Simulation summary

GaScYLaC (Pmmm), (001) biaxial strain, ε = +1.6% by WC => density of electronic states g(E) within roughly 0.4 eV on either side of the Fermi level 0.600 states/eV per atom
Pd3RuGe4 (Pm), +3% (001) biaxial strain, out-of-plane dimension fixed by DFT (PBEsol) => density of electronic states g(E) within roughly 0.2 eV on either side of the Fermi level 0.402 states/eV per atom, strain-induced change in total energy 27.24 meV/atom, average of the two in-plane principal stresses (tension taken as positive) 8.869 GPa
ordered Ga0.2Al0.8N (I4/m) by DFT (PBEsol) => lowest zone-centre optic mode frequency (negative when imaginary) 236.2 cm-1, mean electronic dielectric constant ε_∞ 5.612, long-wavelength refractive index n_∞ averaged over polarisation directions 2.369, birefringence (n_e − n_o) 0.014
C6Al2Cl10N2S4 (P-1) by rVV10 (remark: doubtful) => electron effective mass 1.82 m_0
Al2ScLaO6 (Imm2), +1.6% (001) biaxial strain, out-of-plane dimension fixed by DFT (PBEsol) => electron effective mass 1.63 m_0
NbSrPSe2 (P4/mmm) by DFT (r2SCAN) => ΔE_f -1.01 eV/atom
CoMn (Pm-3m), +4.5% uniaxial deformation along [001] by MACE-MPA-0 (machine-learned potential) => V/N 12.0 Å^3/atom
Ru3WNbV (P4mm) by DFT (r2SCAN) => V/N 14.7 Å^3/atom
Sr2NCl (R-3m) by DFT (PBEsol) => lowest zone-centre optic mode frequency (negative when imaginary) 108.5 cm-1
Pd2PtCoSi5 (P3m1) by RPA@r²SCAN => ΔE_f -0.20 eV/atom
cubic antiperovskite SnBa3O, (001) biaxial strain, ε = -1.5% by PET-MAD-S 1.6 (machine-learned potential) => V/N 31.8 Å^3/atom; vs expt.: unstrained SnBa3O (Pm-3m): volume = 32.34 Å³/atom (diffraction)
InPd4NiSn2 (Amm2) by DFT (LDA) => density of electronic states g(E) within roughly 0.2 eV on either side of the Fermi level 0.507 states/eV per atom
ordered In0.375Ga0.625P0.875Sb0.125 (Pm) by PBEsol+D3(BJ) => calculated band gap E_g 0.00 eV
AlLiS2 (R3m) by PET-MAD-S 1.6 (machine-learned potential) => B_0 65 GPa
NaIBr (Cm) by hybrid DFT (HSE06) (remark: doubtful) => hole effective mass (harmonic mean over directions) 0.262 m_0
C8H4N2 (P2_1/c) by DD-RSH-CAM => calculated direct band gap 5.970 eV
ordered Ta0.5Nb0.5WCo4 (P3m1), -4.5% uniaxial deformation along [1-100] by hybrid DFT (HSE06) => calculated band gap E_g 0.00 eV
Na2ScBiSe2S2 (P2/m) by LAK (remark: doubtful) => electron effective mass 0.84 m_0
CoPdNi4 (C2/m) by DFT (PBEsol) => density of electronic states g(E) within roughly 0.2 eV on either side of the Fermi level 1.367 states/eV per atom, spin polarization near the Fermi level -76.69 %, Voigt–Reuss–Hill shear modulus 101.5 GPa, isotropic Young's modulus in the Voigt–Reuss–Hill (VRH) scheme 264.5 GPa, largest on-site spin moment 1.827 Bohr magnetons, isotropic Poisson ratio (VRH) 0.304
Zn2PbO3 (Immm) by DFT (r2SCAN) => Voigt–Reuss–Hill shear modulus 49.66 GPa, isotropic Young's modulus in the Voigt–Reuss–Hill (VRH) scheme 133.1 GPa, isotropic Poisson ratio (VRH) 0.340, longitudinal sound velocity v_l (polycrystalline) 4.916 km s⁻¹, shear sound speed (polycrystalline) 2.418 km s⁻¹
Co5Si6 (Immm) by PET-OMat-S (machine-learned potential) (remark: without LO-TO splitting) => highest phonon wavenumber at q = 0 (without LO–TO splitting) 393 cm-1
RuF2Br2 (Cmmm) by DFT (LDA) (remark: not the ground state) => calculated band gap E_g 0.00 eV
MnCdSe2 (Cm) by PBE0 => net magnetic moment μ 0.00 μB per atom
β-Cr2N, at p = 4 GPa by PBEsol+DMFT => largest long-lived d-shell local moment in the paramagnetic state 0.471 Bohr magnetons, largest unscreened (instantaneous) d-shell local moment 2.059 Bohr magnetons, quasiparticle mass enhancement 1.544
PtNiNb5Ti (Pmm2) by DFT (PBEsol) => density of electronic states g(E) within roughly 0.2 eV on either side of the Fermi level 0.816 states/eV per atom
SiCl2F3I (Cmce), at p = 0.5 GPa by r²SCAN+D3(BJ)-ATM => V/N 21.8 Å^3/atom
ZnNi3La2Sb4 (P-4m2), -0.5% uniaxial deformation along [110] by hybrid DFT (HSE06) => calculated band gap E_g 0.00 eV
ZnRuMnMo (F-43m) by MACE-MPA-0 (machine-learned potential) => longitudinal sound velocity v_l (polycrystalline) 5.459 km s⁻¹, shear sound speed (polycrystalline) 2.591 km s⁻¹, Debye temperature Θ_D from the average sound velocity 360.1 K
C40 NbSi2 (P6222), +1.5% biaxial strain in the (10-10) plane by PET-OMat-S (machine-learned potential) => V/N 15.1 Å^3/atom; vs expt.: unstrained NbSi2 (P6222): volume = 14.60 Å³/atom (diffraction)
Lu8O8H7F (R3m), at p = 20 GPa by hybrid DFT (HSE06) => calculated band gap E_g 4.35 eV
Zr4HfSiN2 (P-6m2), +2.4% biaxial strain in the (0001) plane, other dimensions held by r²SCAN+SOC => density of electronic states g(E) within roughly 0.2 eV on either side of the Fermi level 0.625 states/eV per atom, strain-induced change in total energy 20.39 meV/atom, average of the two in-plane principal stresses (tension taken as positive) 7.692 GPa
AlCoFe (P6_3/mmc) by MACE-MPA-0 (machine-learned potential) => ΔE_f -0.22 eV/atom